DFT results

scheelite-type YVO4 was studied in PBE0, where its computed Eg^dir equals 5.092 eV. Measurements on YVO4 (I41/amd) find a band gap of 3.5 eV.

α-NaOH in Cmcm, no. 63 (at 1.5 gigapascals) was studied in PBE, where its computed Eg^dir equals 3.072 eV.

RbAuO2 in Cmcm, no. 63 (biaxially strained by +2.4% in the (001) plane) was studied in LDA, where its computed Eg^dir equals 1.924 eV.

Zn2GeSiN4 in P21, no. 4 (biaxially strained by +4.5% in the (100) plane) was studied in PBE+D3, where its computed Eg^dir equals 2.008 eV.

HfTiSi2O8 in Pmmm, no. 47 (biaxially strained by -4.5% in the (010) plane) was studied in GLLB-SC, where its computed Eg^dir equals 3.331 eV.

Within HSE06@PBE, GaB2N2P in P3m1, no. 156 (at 10 gigapascals) is found to have a computed Eg^dir of 2.468 eV.

Cd3Sn5O8 in P4mm, no. 99 was studied in HSEsol, where its computed Eg^dir equals 0.597 eV.

Within PBEsol, Ga2AlPAs2 in P3m1 (+0.5% biaxial strain in the (0001) plane) is found to have a computed Eg^dir of 0.670 eV.

Li2GaAlO4 in C2/m, no. 12 ((010)-plane biaxial strain: +3%, cell clamped out of plane) was studied in HSE06@PBE, where its computed Eg^dir equals 6.265 eV.

Within PBE0, chalcopyrite CuGaTe2 in I-42d (-0.8% biaxial strain in the (001) plane) is found to have a computed Eg^dir of 1.758 eV. In experiments on unstrained CuGaTe2 (chalcopyrite, I-42d), the band gap is 1.24 eV.

wurtzite AlN (biaxially strained by +0.5% in the (0001) plane) was studied in PBEsol, where its computed Eg^dir equals 4.010 eV. Experiment gives unstrained AlN (wurtzite, P63mc) a band gap of 6.2 eV (300 K, direct).

In2PBr in P-6m2, no. 187 was studied in PBE, where its computed Eg^dir equals 0.625 eV.

Within LAK, In4AlAs2Sb3 in R3m, no. 160 is found to have a computed Eg^dir of 0.158 eV.

LaBiAl2O6 in R32, no. 155 ((0001)-plane biaxial strain: +1.5%, cell clamped out of plane) was studied in PBE, where its computed Eg^dir equals 2.642 eV.

SnGeSSe in Pm, no. 6 ((001)-plane biaxial strain: +3%, cell clamped out of plane) was studied in HSE06@PBE, where its computed Eg^dir equals 1.545 eV.

Within r²SCANh, ScSi2TaO8 in I-4m2, no. 119 ((110)-plane biaxial strain: +1.5%, cell clamped out of plane) is found to have a computed Eg^dir of 5.170 eV.

Hf3SSe5 in P3m1 (at 4 GPa) was studied in r²SCAN+rVV10, where its computed Eg^dir equals 1.379 eV.

Within PBE+D2, SrTiN2 in P4/nmm is found to have a computed Eg^dir of 0.838 eV. Measurements on it find a band gap of 1.63 eV (polycrystal, optical absorption edge).

Within r²SCANh, Pb2OSe in P-4m2, no. 115 is found to have a computed Eg^dir of 0.737 eV.

Within r²SCAN0, TiO2 in P42/nmc, no. 137 is found to have a computed Eg^dir of 5.067 eV. Experiment gives TiO2 (anatase, I41/amd) a smallest direct gap of 3.5 eV.

Within SCAN, CdPbSeTe in P3m1, no. 156 (constrained to the CdHgSeTe lattice) (remark: doubtful: the gap is so narrow that the bands may be crossed or inverted) is found to have a computed Eg^dir of 1.240 eV.

KSrHfBiO6 in F-43m, no. 216 was studied in GW (G₀W₀@PBE), where its computed Eg^dir equals 3.150 eV.

MgSnO2 in Pm, no. 6 (at 7.5 gigapascals) was studied in PBE+D3(BJ), where its computed Eg^dir equals 1.152 eV.

Within HSE06@PBE, Ta3NbO10 in Pm, no. 6 (at 5 gigapascals) is found to have a computed Eg^dir of 4.574 eV.

Within HSE06, ilmenite NaSbO3 is found to have a computed Eg^dir of 4.397 eV. In experiments on NaSbO3 (R-3), the band gap is 3.6 eV (ilmenite).

Mg4STe3 in P-4m2, no. 115 ((001)-plane biaxial strain: +1.5%, cell clamped out of plane) was studied in HSE06@PBE, where its computed Eg^dir equals 2.792 eV.

Within optB86b-vdW, BiSbTe3 in R3m, no. 160 (-3% axial strain in the [11-20] direction) (remark: doubtful: the gap is so narrow that the bands may be crossed or inverted) is found to have a computed Eg^dir of 0.021 eV.

Within PBE0, MgZn2S3 in P3m1, no. 156 is found to have a computed Eg^dir of 4.454 eV.

In2MoO6 in P42/mnm, no. 136 was studied in r²SCAN, where its computed Eg^dir equals 1.339 eV.

Within GW (G₀W₀@PBEsol), GaAl3Sb2As2 in Pm, no. 6 (+2% axial strain in the [010] direction) is found to have a computed Eg^dir of 0.858 eV.

Within PBE, BiSb in R3m, no. 160 (remark: doubtful: the gap is so narrow that the bands may be crossed or inverted) is found to have a computed Eg^dir of 0.364 eV.

Within GW (G₀W₀@PBE), In2AlGaN4 in P3m1, no. 156 (+1.6% axial strain in the [11-20] direction) is found to have a computed Eg^dir of 1.306 eV.